DFT results

[r2SCAN+rVV10] ordered YTe₀.₅Se₀.₅ in R3m, rhombohedral: shear modulus G = 44.0 GPa, Young's modulus (Y) = 111 GPa, Poisson's ratio = 0.26, crystal density = 6.08 g/cm3, hydrostatic bulk modulus = 75.8 GPa, universal anisotropy = 0.65
[r²SCAN] Ti₄FeCo₅ in P4/mmm, tetragonal: shear modulus G = 96.5 GPa, Young's modulus (Y) = 243 GPa, Poisson's ratio = 0.26, crystal density = 6.94 g/cm3, hydrostatic bulk modulus = 167 GPa, universal anisotropy = 0.03
[r²SCAN] Ca₅LaN₄ in C2/m, monoclinic: shear modulus G = 36.0 GPa, Young's modulus (Y) = 90.1 GPa, Poisson's ratio = 0.25, crystal density = 3.20 g/cm3, hydrostatic bulk modulus = 59.3 GPa, universal anisotropy = 0.46
[r²SCAN] Zr₄ZnAl in I422, tetragonal: shear modulus G = 52.8 GPa, Young's modulus (Y) = 135 GPa, Poisson's ratio = 0.28, crystal density = 6.19 g/cm3, hydrostatic bulk modulus = 104 GPa, universal anisotropy = 0.17
[r²SCAN] ScMgZn₂ in P6₃/mmc, hexagonal: shear modulus G = 49.5 GPa, Young's modulus (Y) = 121 GPa, Poisson's ratio = 0.22, crystal density = 4.60 g/cm3, hydrostatic bulk modulus = 71.7 GPa, universal anisotropy = 0.20
[r2SCAN+U] SrNiRu₂O₈ in C2/m, monoclinic: shear modulus G = 21.8 GPa, Young's modulus (Y) = 56.1 GPa, Poisson's ratio = 0.28, crystal density = 4.51 g/cm3, hydrostatic bulk modulus = 34.2 GPa, universal anisotropy = 3.1
[r²SCAN] InTiNbO₆ in P-31c, trigonal: shear modulus G = 85.6 GPa, Young's modulus (Y) = 222 GPa, Poisson's ratio = 0.30, crystal density = 5.58 g/cm3, hydrostatic bulk modulus = 176 GPa, universal anisotropy = 0.24
[r²SCAN] Mg₂Ir₂Sn in Immm, orthorhombic: shear modulus G = 50.5 GPa, Young's modulus (Y) = 133 GPa, Poisson's ratio = 0.31, crystal density = 10.1 g/cm3, hydrostatic bulk modulus = 103 GPa, universal anisotropy = 1.7
[r2SCAN+rVV10] RbC₆HO₄Cl₂·2H₂O in P2₁/c, monoclinic: shear modulus G = 9.9 GPa, Young's modulus (Y) = 25.8 GPa, Poisson's ratio = 0.31, crystal density = 2.33 g/cm3, hydrostatic bulk modulus = 19.3 GPa, universal anisotropy = 3.6
[r2SCAN+rVV10] Ga₂Se₃ in I4₁md, tetragonal: shear modulus G = 17.8 GPa, Young's modulus (Y) = 44.3 GPa, Poisson's ratio = 0.25, crystal density = 4.56 g/cm3, hydrostatic bulk modulus = 28.5 GPa, universal anisotropy = 1.7 [experimental value: Ga2Se3 (Cc): bulk modulus 51 GPa (powder, high-pressure X-ray diffraction); Ga2Se3 (F-43m): Young's modulus 60.5 GPa (Berkovich nanoindentation)]
[r²SCAN] CaRu₂GaC in Cmcm, orthorhombic: shear modulus G = 50.1 GPa, Young's modulus (Y) = 135 GPa, Poisson's ratio = 0.35, crystal density = 6.81 g/cm3, hydrostatic bulk modulus = 145 GPa, universal anisotropy = 0.26
[r²SCAN] Mg₂HfZrRh₄ in P4/mmm, tetragonal: shear modulus G = 74.8 GPa, Young's modulus (Y) = 195 GPa, Poisson's ratio = 0.31, crystal density = 9.48 g/cm3, hydrostatic bulk modulus = 167 GPa, universal anisotropy = 0.00